Calculated properties

* Cd₄BeSe₂Te₃ (Imm2): PET-OMAD-S (machine-learned potential) K_0 47 GPa
* L12 AuCu₃, using the PdCu₃ cell parameters: PBE K_0 180 GPa [measured: unstrained AuCu3 (Pm-3m): bulk modulus 152 GPa]
* TiWAl6 (P4/mmm): EAM (force field) (remark: doubtful: it relaxed to a cell whose proportions differ from the given one's by over 8%) K_0 83 GPa
* cubic perovskite LaAlO₃: r²SCAN K_0 212 GPa [measured: LaAlO3 (rhombohedral perovskite, R-3c): bulk modulus 177 GPa (XRD)]
* La₂Ag₄CaCd (P4/mmm): PBE K_0 51 GPa
* Mn3SSe2 (C2/m): MACE-MPA-0 (machine-learned potential) K_0 57 GPa
* InGa₄PSb₄ (R3m): PET-OMat-S (machine-learned potential) K_0 45 GPa
* Ba₂AlNbO₆ (Fm-3m): AM05 K_0 176 GPa
* Ca₃VSe₄ (Pm-3m): PBEsol K_0 57 GPa
* Pb₂CuIn (P4/mmm), using the Pt₂CuIn cell parameters: PBEsol K_0 380 GPa
* W₄Se₇Te (Cm): GFN1-xTB (tight binding) K_0 61 GPa
* Cs₂ZnSnI₆ (P4/m): PET-OMat-S (machine-learned potential) K_0 18 GPa
* fcc Ir (Fm-3m): SevenNet-0 (machine-learned potential) K_0 317 GPa [measured: bulk modulus 360 GPa (fcc, 300 K, MgO pressure medium, to 35 GPa, XRD compression)]
* Ta2PtCu (P4/mmm): EAM (force field) (remark: doubtful: it relaxed to a cell whose proportions differ from the given one's by over 8%) K_0 168 GPa
* β-cristobalite SiO₂ (Fd-3m): PET-MAD-S 1.6 (machine-learned potential) K_0 148 GPa [measured: SiO2 (rutile type, P42/mnm): bulk modulus 313 GPa (single crystal, single-crystal XRD compression)]
* cubic CsPbCl₃: PET-OMAD-S+D3(BJ) (machine-learned potential) K_0 26 GPa [measured: bulk modulus 20.5 GPa (cubic perovskite, single crystal, 323 K, adiabatic, Hill average from single-crystal elastic constants, ultrasonic pulse)]
* BaCaF4 (R-3m): PBEsol K_0 71 GPa
* Ge₃As₄ (P-43m): PET-OMat-S (machine-learned potential) K_0 42 GPa
* Sn₃N₄ (P31c): PBEsol K_0 119 GPa [measured: Sn3N4 (γ, spinel, Fd-3m): bulk modulus 149 GPa (equation of state)]
* ScTaO₄ (P2₁): SevenNet-0+D3(BJ) (machine-learned potential) K_0 179 GPa
* Ta₄InTe₄Se₄ (F-43m): PET-MAD-S 1.6 (machine-learned potential) K_0 53 GPa
* Nb₂WVO₈ (Cmm2): SevenNet-l3i5 (machine-learned potential) K_0 176 GPa
* 2H-WSe₂: rVV10 K_0 51 GPa [measured: bulk modulus 72 GPa]
* CdZnS2 (P3m1): vdW-DF-cx K_0 68 GPa
* CsCl-type LiPb: PBE K_0 33 GPa
* LaLuSi₂O₇ (C2): SevenNet-0 (machine-learned potential) K_0 127 GPa
* Mg₄TiSiO₈ (P3m1): SevenNet-l3i5 (machine-learned potential) K_0 105 GPa
* wurtzite GaSb: RPBE K_0 40 GPa [measured: GaSb (F-43m): bulk modulus 57 GPa]
* Hg₄S₂SeTe (P3m1): MACE-MPA-0 (machine-learned potential) K_0 40 GPa
* cubic GaP: PBE K_0 76 GPa [measured: bulk modulus 88.7 GPa (zincblende)]
* fcc Cu: ADP (force field) K_0 140 GPa [measured: bulk modulus 140 GPa (fcc)]
* antiperovskite Ca3SnO (Pm-3m): r2SCAN+rVV10 K_0 62 GPa